formula & space group & experiment & method & result \\
\hline
pyrochlore Y2V2O7 & - & - & r2SCAN & formation energy -3.2 eV/atom \\
LiMo3Re3Te8 & R3 & - & r²SCAN+rVV10 & calculated electronic band gap 0.8 eV \\
(101) Pt3Ge surface & I4/mcm & - & r2SCAN & γ_surf 0.4 J/m^2 \\
monoclinic dysprosium(III) oxide & C2/m & Dy2O3 (Ia-3): volume 15.01 Å³/atom (diffraction) & LDA & mean atomic volume 13 A^3/atom \\